Computed values

| Compound | Space group | System | Method | Remark | Calculated band gap [eV] | experiment |
|---|---|---|---|---|---|---|
| AgGa2AsTe2 | I-4m2 | - | HSE06 | - | 0.7 | - |
| Sn2SiSe6 | R-3, #148 | cell parameters taken from Sn2GeSe6 | PBEsol | - | 0.4 | - |
| Ag2NaRbSe2 | P-3m1, #164 | - | SCAN | - | 0.3 | - |
| Al4P3Sb | R3m, #160 | uniaxially strained by +2.4% along [0001] | HSE06 | - | 0.5 | - |
| In3GaN2As2 | Cm | - | GAM | - | 0.0 | - |
| Al8P5Sb3 | Pm | +2.25% biaxial strain in the (010) plane | B1WC | - | 1.1 | - |
| Bi2YLaO4Se2 | Amm2, #38 | - | HSE06 | - | 2.0 | - |
| ScLaO3 | P-6m2, #187 | - | DD-PBE0+SOC | - | 3.8 | ScLaO3 (Pnma): band gap 6.0 eV (onset of optical conductivity) |
| Hf3MgC | Pm-3m, #221 | cell parameters taken from MgTi3C | TM | - | 0.0 | - |
| HfLi2BaSe3S | Cm, #8 | - | HSE06 | - | 3.2 | - |
| CsScSeTe | R3m | - | PBE0 | - | 2.3 | - |
| BeZn3SeTe3 | Amm2 | - | HSE06 | - | 2.1 | - |
| rutile-type CaBr2 | P42/mnm, #136 | - | r²SCAN | - | 5.0 | - |
| In3Ga3NAs5 | Pmm2 | - | PBEsol | - | 0.0 | - |
| orthorhombic MgSiN2 | Pna21, #33 | (100) in-plane biaxial strain of +1.5% | MS-PBEl | - | 4.3 | unstrained MgSiN2 (wurtzite-type superstructure, orthorhombic, Pna21): band gap 5.6 eV (powder, X-ray absorption and emission spectroscopy) |
| Cu2AuAg6Sn3 | C2/m | - | PBEsol | - | 0.0 | - |
| ZnZrSc | P4/nmm, #129 | cell parameters taken from ScZrAl | HSE06 | - | 0.0 | - |
| CaN2Cl2 | C2/m, #12 | (001) plane strained biaxially by +2.4%, remaining dimensions unchanged | HSE06+D3 | - | 7.1 | - |
| Ba4SiGeO8 | Pmn21, #31 | - | DD-RSH-CAM+SOC | - | 7.8 | - |
| chalcopyrite AlGaAs2 | - | - | HSEsol | - | 2.0 | - |
| Ag2ZnSiTe4 | I-42m, #121 | - | r²SCAN | - | 0.5 | - |
| In3Ag4Au | P-6m2, #187 | - | AM05 | - | 0.0 | - |
| AlGaInAs3 | Cc, #9 | - | GW (G₀W₀@HSE06) | - | 1.7 | - |
| HfZrS3Te | P3m1 | - | HSE06+D3(BJ) | - | 0.0 | - |
| Rb2Ga2SiGe | P-6m2 | - | r²SCAN | - | 0.3 | - |
| CuC2NH2Br | P-1, #2 | (010) plane strained biaxially by +2.4%, remaining dimensions unchanged | r2SCAN+D4 | - | 1.1 | - |
| zinc-blende InP | F-43m | - | optB88-vdW | - | 0.6 | band gap 1.35 eV (300 K) |
| CdMgSTe | R3m, #160 | - | PBEsol | - | 0.8 | - |
| AuMgCsTe2 | Cmme, #67 | - | r²SCAN | - | 2.5 | - |
| Mn2BaPAs | I4mm, #107 | - | HSE06 | doubtful: it relaxed to a cell whose proportions differ from the given one's by over 8% | 0.0 | - |
| A15 PtTi3 | - | - | BLYP | - | 0.0 | band gap 0 eV (A15, a metal, no gap) |
| In2CdTi2Zr | I4/mmm, #139 | cell parameters taken from ZrTi2ZnIn2 | PBEsol | - | 0.0 | - |